{"formula": "Cd2Mg2SeTe3", "sg": "P3m1", "case": "+1.5% shear strain between [1-100] and [11-20]", "xc": "HISS+SOC", "theoretical bandgap [eV]": 2.05}
{"formula": "Mg2 Y1 Zn3", "sg": "P4/mmm, No. 123", "xc": "optB88-vdW", "formation energy from the elements [eV atom⁻¹]": -0.20}
{"formula": "Cu1 F1 Se1 Sr1", "sg": "P4/nmm, No. 129", "case": "uniaxial strain ∥ [110]: +1%", "xc": "PET-OMAD-S (machine-learned potential)", "remark": "without LO-TO splitting", "highest-frequency Γ mode without LO–TO splitting [1/cm]": 298}
{"formula": "Ca1 Ga2 Mg1", "sg": "Fm-3m, No. 225", "xc": "DFT-r2SCAN", "formation energy from the elements [eV atom⁻¹]": -0.34}
{"formula": "CuAl2-type AgIn2", "case": "under biaxial strain of -1.5% in the (110) plane", "xc": "PET-OMAD-S (machine-learned potential)", "volume [Å^3/atom]": 21.5, "expt.": "unstrained AgIn2 (I4/mcm): volume 22.17 Å³/atom (diffraction)"}
{"formula": "Ca2 O4 Pd1", "sg": "Cmmm, No. 65", "xc": "r²SCAN+D3(BJ)-ATM", "volume [Å^3/atom]": 14.1}
{"formula": "C2 Nb1 Ta1", "sg": "Pmmn, No. 59", "xc": "DFT-r2SCAN", "incompressibility [GPa]": 324}
{"formula": "Al1 Ga1 N2", "sg": "P4/mmm, No. 123", "case": "uniaxial strain ∥ [100]: +1.5%", "xc": "PET-MAD-S 1.6+D3(BJ) (machine-learned potential)", "mean κ_lat (T = 300 K) [W/mK]": 20.45, "κ_lat ⊥ c at 300 K [W/mK]": 21.87, "κ_L,c(300 K) [W/mK]": 17.59, "lattice thermal conductivity (κ_xx + κ_yy + κ_zz)/3 at 300 K with one isotope per element [W/mK]": 20.59}
{"formula": "tetrachlorotitanium", "sg": "I-42m, No. 121", "xc": "rVV10", "lowest optical-branch frequency at the BZ center (negative for an imaginary mode) [1/cm]": 65.30}
{"formula": "As1 Ga1 In1 P1", "sg": "P3m1, No. 156", "xc": "DFT-HSE06", "volume [Å^3/atom]": 24.3}
{"formula": "C1 Hf6", "sg": "P-31m, No. 162", "xc": "BEEF-vdW", "DOS near E_F (about ±0.4 eV) [states/eV per atom]": 0.815}
{"formula": "Zn5Se4Te", "sg": "R3m", "xc": "DFT-HSE06", "volume [Å^3/atom]": 24.3}
{"formula": "Ge1 Mg4 N8 Si3", "sg": "P1, No. 1", "xc": "PBE0", "theoretical bandgap [eV]": 5.89}
{"formula": "Ag3 Ca1 Ga2", "sg": "Cmmm, No. 65", "case": "under biaxial strain of -2% in the (001) plane", "xc": "DFT-HSE06", "DOS near E_F (about ±0.2 eV) [states/eV per atom]": 0.255, "avg. in-plane stress (+ = tension) [GPa]": -2.985}
{"formula": "Au5 Ti1", "sg": "P-62m, No. 189", "xc": "DFT-r2SCAN", "theoretical bandgap [eV]": 0.00}
{"formula": "S1 Se1 W1", "sg": "P-6m2, No. 187", "case": "applied [1-100]–[0001] shear of +2.4%", "xc": "rVV10", "remark": "without LO-TO splitting", "highest-frequency Γ mode without LO–TO splitting [1/cm]": 404, "expt.": "S1 Se1 W1 (Janus 2H-type monolayer, P3m1): highest zone-centre phonon 423 cm⁻¹ (monolayer, 10 K, Raman)"}
{"formula": "Al2 Mg2 S3 Te2", "sg": "P-3m1, No. 164", "case": "under 4.5 GPa pressure", "xc": "vdW-DF-cx", "lowest optical-branch frequency at the BZ center (negative for an imaginary mode) [1/cm]": 39.82}
{"formula": "Sb2 Se1 Y3", "sg": "P-3m1, No. 164", "xc": "DFT-PBEsol", "incompressibility [GPa]": 71}
{"formula": "IrGaAl2", "sg": "Cmcm", "xc": "DFT-r2SCAN", "λ_e-ph": 0.315, "electronic mean free path ℓ at 300 K [nm]": 8.643}
{"formula": "Ba5 In1", "sg": "P4/mmm, No. 123", "case": "under biaxial strain of +1.2% in the (100) plane", "xc": "DFT-r2SCAN", "remark": "without LO-TO splitting", "highest-frequency Γ mode without LO–TO splitting [1/cm]": 82}
{"formula": "B2 CoFe", "sg": "Pm-3m", "case": "+2.4% biaxial strain in the (110) plane", "xc": "HISS", "lowest optical-branch frequency at the BZ center (negative for an imaginary mode) [1/cm]": 253.4}
{"formula": "Ba4Mg", "sg": "I4/m", "xc": "DFT-PBEsol", "theoretical bandgap [eV]": 0.00}
{"formula": "K1 O2 Tl1", "sg": "P-3m1, No. 164", "xc": "DFT-r2SCAN", "hole eff. mass (directional harmonic avg.) [m0]": 1.177}
{"formula": "LaAuPd2", "sg": "R3m", "xc": "DFT-PBEsol", "volume [Å^3/atom]": 20.9}
{"formula": "Ca2PF", "sg": "Pmmn", "case": "+2% biaxial strain in the (001) plane", "xc": "MACE-MPA-0 (machine-learned potential)", "lowest optical-branch frequency at the BZ center (negative for an imaginary mode) [1/cm]": 85.46}
{"formula": "C1 Nb2 Si1", "sg": "Imm2, No. 44", "case": "same cell size and shape as W2CSi", "xc": "DFT-r2SCAN", "remark": "doubtful: the cells may differ in a second way, such as a distortion that only some of them made, so their differences needn't come from the stated change", "DOS near E_F (about ±0.2 eV) [states/eV per atom]": 0.417, "mean Fermi speed [10⁵ m/s]": 3.722, "direction-averaged Drude plasma frequency [eV]": 3.738, "ρ_0λ averaged over transport directions [10⁻¹⁶ Ω m²]": 15.37}
{"formula": "monoclinic barium bismuth oxide", "sg": "C2/m, No. 12", "case": "under biaxial strain of +1% in the (001) plane", "xc": "SevenNet-l3i5 (machine-learned potential)", "remark": "without LO-TO splitting", "highest-frequency Γ mode without LO–TO splitting [1/cm]": 449, "expt.": "unstrained BaBiO3 (monoclinic distorted perovskite, C2/m): highest zone-centre phonon 570 cm⁻¹ (Raman scattering)"}
{"formula": "Mg1 O4 Os1", "sg": "P2/c, No. 13", "xc": "r²SCAN+rVV10", "DOS near E_F (about ±0.4 eV) [states/eV per atom]": 0.540}
{"formula": "Ga3 In2 P4 Sb1", "sg": "Cm, No. 8", "xc": "DFT-r2SCAN", "volume [Å^3/atom]": 24.0}
{"formula": "La3 S1 Se2 Te3 Tl3", "sg": "Cm, No. 8", "xc": "DFT-PBEsol", "formation energy from the elements [eV atom⁻¹]": -1.26}
{"formula": "Cd2HgZn3S6", "sg": "P3m1", "case": "+2% biaxial strain in the (10-10) plane", "xc": "DFT-HSE06", "theoretical smallest direct gap [eV]": 1.701}
{"formula": "Al1 In3 S2 Se4", "sg": "P1, No. 1", "xc": "DSH", "theoretical bandgap [eV]": 2.68}